DFT results

We ran r²SCAN+rVV10 on tetragonal BaPd3Sn (I4mm, no. 107) and found that its energy of formation is -0.59 eV per atom.
We ran the study of adsorption in HSE06+D4 (starting from r²SCAN's structures) on the (01-18) surface of Ti4CN3 (R-3m) and found that its adsorption energy of Cl by HSE06+D4 is -1.71 eV.
We ran r²SCAN+rVV10 on rhombohedral LaGdN2 (R-3m, no. 166) and found that its energy of formation is -1.70 eV per atom.
When Mo2TeSe3 (P3m1) is calculated with HSE06, the calculated band gap is 1.09 eV. In the lab, Mo2TeSe3 (alloy, P63/mmc) shows an optical gap of 1.42 eV (1 layer, photoluminescence peak).
We ran r2SCAN on rhombohedral NaBiSe2 (R-3m, no. 166) and found that its density is 6.01 g/cm³, its energy above competing phases is -74 meV/atom and its cohesive energy is 2.96 eV/atom. Measurements on NaBiSe2 (NaCl type, disordered cations, Fm-3m) find a density of 6.4 g/cm³ (powder, pycnometer).
When orthorhombic ZrSe5 (Cmcm, no. 63) is calculated with r²SCAN+rVV10, the elongation of the equilibrium shape is 1.38, the flatness of the equilibrium shape is 3.08, the share of the equilibrium shape on its main form of face is 54 %, the mean surface energy of the equilibrium shape is 0.29 J/m², the formation energy of a 5 nm particle is -0.712 eV per atom and the sphericity of the equilibrium shape is 0.716.
We ran r²SCAN+rVV10 on tetragonal Sc9Sb5O5 (P4/n, no. 85) and found that its energy of formation is -2.32 eV per atom.
When tetragonal MnTaO4 (I41md, no. 109) is calculated with r2SCAN, the bulk modulus is 199 GPa.
We ran r2SCAN on eta6-Cu5Sn4 (C2, no. 5) and found that its volume is 17.5 Å³ per atom.
We ran RPBE on the (001) surface of Pd3Bi2S2 (C2/m) and found that its surface energy is 0.15 J/m².
We ran r²SCAN+rVV10 on a (10-10)-oriented surface of hexagonal Sc2InS (P63/mmc, no. 194) and found that its work function is 3.43 eV.
We ran r²SCAN+rVV10 on Ag4AlF7 (C2/m) and found that its volume is 13.1 Å³ per atom.
We ran HSE06 on orthorhombic LaTaO4 and found that its volume is 13.7 Å³ per atom. When LaTaO4 (Cmc21) is measured, the volume is 13.61 Å³/atom (diffraction).
When interstitial Se in InGeSe3 (P-31m) is calculated with the study of a defect in DD-RSH-CAM (with r²SCAN+rVV10's lattice and size correction), the defect's donor level by DD-RSH-CAM, below the conduction-band bottom is 0.87 eV and the defect's deepest level by DD-RSH-CAM, from the nearer band edge is 0.77 eV.
We ran r²SCAN+rVV10 on orthorhombic Hg3Te2S (Imm2, no. 44) and found that its net moment is 0.00 μB per atom.
When rhombohedral AlVO3 (R3c, no. 161) is calculated with r²SCAN+rVV10, the density is 4.53 g/cm³, the energy above competing phases is 60 meV/atom and the cohesive energy is 6.42 eV/atom.
When the (010) surface of YScAl (Cmcm) is calculated with r²SCAN+rVV10, the surface energy is 1.33 J/m².
When KLaSi(CN2)4 (P21212) is calculated with r²SCAN+rVV10, the bulk modulus is 47 GPa.
When tetragonal InAs (P4/nmm, no. 129) is calculated with r²SCAN+rVV10, the bulk modulus is 42 GPa. In the lab, InAs (F-43m) shows a bulk modulus of 58.4 GPa.
When orthorhombic Hf24SnSi15 (Imm2, no. 44) is calculated with r2SCAN, the bulk modulus is 148 GPa.
When hexagonal In2TeSe (P-6m2, no. 187) is calculated with HSE06 with spin-orbit coupling, the band gap by HSE06 with spin-orbit coupling is 0.58 eV and the inversion energy by HSE06 (negative if inverted) is 0.58 eV.
When trigonal Zr10Al6O (P-31m, no. 162) is calculated with r2SCAN, the energy of formation is -0.73 eV per atom.
We ran r2SCAN on a (111)-oriented surface of cubic ZrHg3 (Pm-3m, no. 221) (remark: on (111), O next to Zr, H to Hg and Zr) and found that its barrier to splitting adsorbed H2O in r2SCAN is 0.66 eV, its transition-state energy for splitting H2O in r2SCAN is -0.293 eV and its energy of H2O's fragments side by side in r2SCAN is -1.52 eV.
We ran r2SCAN on tetragonal Mn2FeB2 (P4/mbm, no. 127) and found that its net moment is 1.31 μB per atom.